formula & symmetry & system & functional & volume per atom [Å³ per atom] & measured \\
\hline
InGaN$_2$ & P$\bar{4}$m2, #115 & biaxially strained by -2% in the (110) plane & GGA-PBEsol & 13 & - \\
L10 AuCu & P4/mmm, #123 & - & GGA-PBE & 15 & volume 14.39 Å³/atom (diffraction) \\